Calculated properties

PBE+D3 gives Li3Sb (Fm-3m) (remark: without LO-TO splitting) a highest optical phonon frequency at Γ of 354 cm⁻¹. PBEsol predicts that GeSiC₂ (P3m1) ((112̄0)-plane biaxial strain: +1.2%) (remark: without LO-TO splitting) has a highest optical phonon frequency at Γ of 771 cm⁻¹. rigid-ion Morse (force field) predicts that Sr₂ZrSnO₆ (Fm3̄m) has an average volume per atom of 13.9 Å³ per atom. PBE gives EuAgBi (P6₃/mmc) (remark: doubtful) a DOS within ~0.2 eV of E_F of 0.127 states/eV per atom and a spin polarisation in the vicinity of the Fermi level of 51.29 %. SevenNet-0 (machine-learned potential) gives Hf4PtZn (C2/m) a K_0 of 124 GPa. PBE gives KAsO₃ (Fd3̄m) (at 16 GPa) an average volume per atom of 11.5 Å³ per atom. Experimentally, KAsO3 (P21/c) at ambient pressure has a volume of 17.39 Å³/atom (300 K, diffraction). revTPSS gives KSn₄P₃O₁₂ (R3c) ((0001)-plane biaxial strain: -1.2%) a reciprocal of the direction-averaged inverse hole effective mass of 2.166 mₑ. GFN1-xTB (tight binding) gives Ti₄CN₃ (Pmmm) ((001)-plane biaxial strain: +3%) a strain-induced change in total energy of 22.45 meV atom⁻¹ and an average of the two in-plane principal stresses (tension taken as positive) of 11.73 GPa. HSE06@PBE gives zinc blende MgO a calculated E_g^dir of 5.212 eV. Measurements on MgO (Fm-3m) find a band gap of 7.8 eV (direct). PBE+D3(BJ) predicts that Mg2Cl3Br (P3m1) (remark: without LO-TO splitting) has a highest optical phonon frequency at Γ of 381 cm⁻¹. PBE gives MoCo₂Al (P4/mmm) an orientation-averaged ρλ product of 13.16 10⁻¹⁶ Ω m², a product of resistivity and electron mean free path in the ab plane of 12.55 10⁻¹⁶ Ω m², a (ρλ)_c of 14.58 10⁻¹⁶ Ω m², a Poisson's ratio (Voigt–Reuss–Hill average) of 0.251, a longitudinal sound velocity v_l (polycrystalline) of 6.907 km s⁻¹ and a transverse acoustic velocity v_T in polycrystalline form of 3.985 km s⁻¹. GFN1-xTB (tight binding) gives LiAg7 (Fm-3m) a lowest zone-center optical phonon frequency (negative if imaginary) of 59.89 cm⁻¹. PBE predicts that Ti₅Mn₄Bi₄ (R3m) has an average volume per atom of 19.2 Å³ per atom. RPBE predicts that rock salt GaSb has a DOS within ~0.2 eV of E_F of 0.619 states/eV per atom, an average v_F of 10.93 10⁵ m/s and a relative energy vs. the Pm3̄m polymorph of -99.77 meV atom⁻¹. SevenNet-l3i5 (machine-learned potential) predicts that WMo₂N₃ (P6̄m2) (-2% [0001] uniaxial strain) has an average volume per atom of 10.2 Å³ per atom. AM05 predicts that SnSiO4 (I-4) (remark: doubtful) has an average volume per atom of 18.3 Å³ per atom.